Computed values

Formula & Symmetry & Case & measured & Method & Remark & Result \\
\hline
GeHgLi2S3Se & P1 & P1 ordered phase, 67% dissimilar pairs & - & HSE06 hybrid DFT & - & density 4.286 g/cm³; mean distance to the nearest neighbour 2.333 Å \\
Hg2MgSSe2 & P-3m1 & - & - & PET-MAD-S 1.6 (machine-learned potential) & - & lowest optical phonon at the zone centre (negative if imaginary) -104.9 cm⁻¹ \\
V6WSi (vanadium tungsten silicide) & Pm-3 & - & - & rev-vdW-DF2 & - & volume 13.4 Å³ per atom \\
Hf5Pd intermetallic & Cmmm & - & - & r2SCAN meta-GGA & - & formation energy -0.15 eV per atom \\
CS2 & P42/mnm & - & - & r2SCAN+D3(BJ) & doubtful & mean electron effective mass 1.51 electron masses \\
NiAl2 intermetallic & Fm-3m & using the PdAl2 cell parameters & - & DFT (PBEsol) & - & mean distance to the nearest neighbour 2.552 Å; mean distance from the Ni site to its 8 nearest neighbours 2.552 Å \\
Co2PtNi & Amm2 & -4.5% biaxial strain in the (100) plane & - & EAM (force field) & - & volume 11.0 Å³ per atom \\
ZnSnCl6 (zinc tin chloride) & R-3 & - & - & DFT (PBEsol) & - & calculated band gap 1.86 eV \\
LiBiO2 (lithium bismuth oxide) & P63/mmc & - & LiBiO2 (Ibam): volume = 14.51 Å³/atom (diffraction) & DFT (PBEsol) & - & volume 16.8 Å³ per atom \\
C40 TiSi2 & P6222 & -2% biaxial strain in the (10-10) plane & unstrained TiSi2 (Fddd): volume = 14.14 Å³/atom (diffraction) & DFT-LDA & - & volume 13.1 Å³ per atom \\
CdAlH5 (cadmium aluminum hydride) & Immm & - & - & r2SCAN meta-GGA & - & formation energy 0.10 eV per atom \\
ScHfAu4Si2 (scandium hafnium gold silicide) & Amm2 & using the ScHfPt4Si2 cell parameters & - & DFT-LDA & - & calculated band gap 0.00 eV \\
CN2NbW2 & Amm2 & uniaxially strained by -3% along [100] & - & DFT (PBEsol) & - & volume 10.2 Å³ per atom \\
TiMo intermetallic & P4/nmm & - & - & TM & - & density of states within about 0.2 eV of the Fermi level 1.399 states/eV per atom; mean Fermi velocity 3.129 10⁵ m/s \\
CSi9Sn4 & Cm & uniaxially strained by -1.6% along [001] & - & r2SCAN meta-GGA & - & energy relative to the unstrained cell 2.862 meV/atom; uniaxial stress, positive in tension -2.602 GPa \\
TaPt7 intermetallic & Fm-3m & using the TaIr7 cell parameters & - & DFT (PBEsol) & - & calculated band gap 0.00 eV \\
C10H10F6IN2P & C2/m & biaxially strained by -1.5% in the (100) plane & - & r2SCAN+D3(BJ) & doubtful & hole mass (harmonic mean over directions) 1.708 m_e \\
YFe2NiGa4 & R-3m & - & - & DFT (PBEsol) & - & bulk modulus 124 GPa \\
GaB4As3PSb & P1 & - & - & DFT (PBEsol) & - & hole mass (harmonic mean over directions) 0.227 m_e \\
La3Ag2NiSn3 intermetallic & P-62m & - & - & r2SCAN meta-GGA & - & density of states within about 0.2 eV of the Fermi level 0.654 states/eV per atom; shear modulus (Hill average) 31.68 GPa; Young's modulus (Hill average) 82.62 GPa; elastic constant C11 107.0 GPa; elastic constant C12 45.77 GPa; elastic constant C13 56.18 GPa \\
UCo4In intermetallic & F-43m & - & - & PET-OMat-S (machine-learned potential) & - & formation energy -0.09 eV per atom \\
LiAlS2 (lithium aluminum sulfide) & R-3m & - & - & DFT (PBEsol) & - & lowest optical phonon at the zone centre (negative if imaginary) -158.1 cm⁻¹ \\
SrNi2O3 & Cmmm & - & - & r2SCAN meta-GGA & - & calculated band gap 0.00 eV \\
CGe7 & Pmm2 & - & - & DFT-LDA & - & density of states within about 0.2 eV of the Fermi level 0.067 states/eV per atom \\
PtHg4Cu3 intermetallic & Pmmm & - & - & HSE06 hybrid DFT & - & volume 16.8 Å³ per atom \\
PbTe (lead telluride) & Cmcm & - & PbTe (altaite, Fm-3m): density = 8.15 g/cm³ (298 K) & r2SCAN meta-GGA & - & density 7.840 g/cm³; mean distance to the nearest neighbour 3.288 Å; lattice constant a 4.548 Å; lattice constant b 7.876 Å; lattice constant c 7.919 Å; shortest distance from Pb to another atom 3.288 Å \\
ordered MgZr0.5Ti0.5O3 & R3 & under biaxial strain of +2.4% in the (11-20) plane, other dimensions fixed & - & HSE06 hybrid DFT & - & calculated band gap 5.00 eV \\
PtAg2Au2 & Cm & - & - & DFT-LDA & doubtful: it includes the strain energy of another functional's geometry & formation energy 0.01 eV per atom \\
DyCuNiGe2 (dysprosium copper nickel germanide) & I-4m2 & - & - & PBEsol+DMFT & - & largest lasting moment of a d shell in the paramagnet 0.055 μB; largest instantaneous moment of a d shell 0.968 μB; mass enhancement of the quasiparticles 1.114 \\
ClFYb & P4/nmm & at 3 gigapascals & - & TASK & 4f levels left out & calculated band gap 7.68 eV \\
V2Re7 & P-3m1 & -2.4% biaxial strain in the (0001) plane & - & PET-OMAD-S (machine-learned potential) & - & volume 13.9 Å³ per atom \\
As5In6P & C222 & under biaxial strain of +3% in the (100) plane, other dimensions fixed & - & GFN1-xTB (tight binding) & - & energy relative to the unstrained cell 16.85 meV/atom; mean in-plane stress, positive in tension 3.014 GPa \\